Computed values

ordered In0.25Al0.75As (space group #121) by PET-OMat-S+D3(BJ) (machine-learned potential) → mean lattice thermal conductivity at 300 K 21.29 W/(m K), lattice thermal conductivity across the c axis at 300 K 23.04 W/(m K), lattice thermal conductivity along the c axis at 300 K 17.78 W/(m K), mean lattice thermal conductivity at 300 K with a single isotope of each element 21.33 W/(m K)
zinc-blende BP (space group F-43m), +1% uniaxial strain along [110] by hybrid DFT (HSE06) → volume 11.6 Å³ per atom [observed: unstrained BP (F-43m): volume 11.77 Å³/atom (diffraction)]
ordered BiOCl0.5I0.5 (space group #99) by DFT (r2SCAN) → volume 22.5 Å³ per atom
BiO2Y2 (space group #139), +1.2% isotropic strain within the (100) plane by hybrid DFT (HSE06) → density of states within about 0.2 eV of the Fermi level 0.099 states/eV per atom, energy relative to the unstrained cell 1.387 meV/atom, mean in-plane stress, positive in tension 1.341 GPa
PPdSr (space group #109), -1.5% axial strain in the [100] direction by hybrid DFT (HSE06) → density of states within about 0.2 eV of the Fermi level 0.339 states/eV per atom, energy relative to the unstrained cell 1.501 meV/atom, uniaxial stress, positive in tension -1.429 GPa
O6PdSr2Zr (space group #225) by MACE-MPA-0+D3(BJ) (machine-learned potential) → bulk modulus 146 GPa
Mo3S4Se4Ta (space group #156) by GFN1-xTB (tight binding) (remark: doubtful: it relaxed to a cell whose proportions differ from the given one's by over 8%) → volume 18.6 Å³ per atom
PbTe (space group P63/mmc), +1.6% uniaxial strain along [11-20], other dimensions held by hybrid DFT (HSE06) (remark: without LO-TO splitting) → highest zone-center phonon frequency 106 cm⁻¹ [observed: unstrained PbTe (rocksalt, Fm-3m): highest zone-centre phonon 25.81 cm⁻¹ (single crystal, 100 K, inelastic neutron scattering)]
Hf2OSe (space group #194) by DFT (PBEsol) → elastic constant C33 239.0 GPa, elastic constant C44 91.63 GPa, Poisson's ratio (Hill average) 0.306, longitudinal speed of sound in a polycrystal 4.606 km/s, transverse speed of sound in a polycrystal 2.436 km/s, elastic Debye temperature 329.3 K
Heusler Co2GeMn, under 2.5 GPa by PET-OMat-S (machine-learned potential) (remark: without LO-TO splitting) → highest zone-center phonon frequency 271 cm⁻¹
Al2In4NSb5 (space group #6) by hybrid DFT (HSE06) → volume 29.1 Å³ per atom
hexagonal diamond Si (space group #194), -2% isotropic strain within the (11-20) plane by DFT-LDA → volume 19.2 Å³ per atom [observed: unstrained Si (Fd-3m): volume 20.02 Å³/atom (diffraction)]
Hf2TaW3 (space group #123) by DFT (PBEsol) → volume 17.4 Å³ per atom
Co3FeS4 (space group #121) by r²SCAN+D3(BJ) (remark: doubtful) → net magnetic moment 0.37 μB per atom
NaLiBe2Sb2 (space group P-3m1), +2.4% uniaxial strain along [11-20] by evGW0@r²SCAN → computed band gap 1.46 eV
HfSe6TiZr (space group #149), under 0.5 GPa by PBEsol+DMFT → largest lasting moment of a d shell in the paramagnet 0.000 μB, largest instantaneous moment of a d shell 1.451 μB